triclinic Zn3(SO4)2(TeO3) (space group P1) was studied in r2SCAN meta-GGA, where its volumetric mass density equals 3.83 g/cc, its decomposition energy ΔE_d (compound minus competing phases) equals 36 meV per atom and its crystal binding energy relative to isolated atoms equals 4.04 eV per atom.

Within r2SCAN+U, trigonal manganese monoxide (MnO) (space group P3) is found to have a maximum local moment m_max of 4.01 μ_B, a μ_0M of 0.00 T and an energy gain of the FM state over the most stable alternative spin configuration of -130.8 meV per magnetic atom. As measured, MnO (phase not stated) has an ordered moment of 4.58 μB (for Mn, type-II antiferromagnetic phase).

orthorhombic CaGa2O(BO3)2 (space group Ama2) was studied in HSE06 hybrid DFT, where its net magnetization equals 0.00 μB/atom.

Within DFT (PBE), orthorhombic AlSi2N3H2 (space group Cmc2_1) is found to have a formation enthalpy of -0.72 eV per atom.

Within r2SCAN meta-GGA, CaCu5-type LaCu5 is found to have a shear modulus μ of 31 GPa and a Young's modulus E of 84 GPa.

Within vdW-DF3-opt2, rhombohedral CaPtO3 (space group R-3) is found to have a volumetric mass density of 7.37 g/cc and a decomposition energy ΔE_d (compound minus competing phases) of 81 meV per atom.

Within HSE06 hybrid DFT, M'-thulium tantalate is found to have a V/N of 11.9 A^3/atom.

BaCdAs (space group Cmc21) was studied in r2SCAN meta-GGA, where its volumetric mass density equals 5.99 g/cc and its crystal binding energy relative to isolated atoms equals 2.94 eV per atom.

tetragonal dysprosium vanadate (DyVO4) (space group I4_1/amd) was studied in DFT (PBE) (remark: 4f levels left out), where its calculated minimum direct band gap equals 2.91 eV. In the lab, it shows a band gap of 3.72 eV (powder, diffuse reflectance).

Within r2SCAN meta-GGA, rhombohedral CsYCd3S5 (space group R3m) is found to have a formation enthalpy of -1.34 eV per atom.

Within r2SCAN meta-GGA, Y2ZnTlBi (space group R3m) is found to have a formation enthalpy of -0.62 eV per atom.

CsMoBr3 (space group C2/c) was studied in r2SCAN+U, where its maximum local moment m_max equals 2.97 μ_B, its μ_0M equals 0.00 T and its energy gain of the FM state over the most stable alternative spin configuration equals -49 meV per magnetic atom.

cubic RuPI (space group P2_13) was studied in r2SCAN meta-GGA, where its formation enthalpy equals -0.11 eV per atom.

Within HSE06 hybrid DFT, Ag3F2 (space group C2/m) is found to have a decomposition energy ΔE_d (compound minus competing phases) of 23 meV per atom.

cubic Rb3SbTe4 (space group I-43m) was studied in r2SCAN meta-GGA, where its volumetric mass density equals 4.25 g/cc, its decomposition energy ΔE_d (compound minus competing phases) equals 20 meV per atom and its crystal binding energy relative to isolated atoms equals 2.56 eV per atom.

Within r2SCAN meta-GGA, trigonal KSr2SbI2 (space group P-3m1) is found to have a volumetric mass density of 3.93 g/cc, a decomposition energy ΔE_d (compound minus competing phases) of 1 meV per atom and a crystal binding energy relative to isolated atoms of 3.21 eV per atom.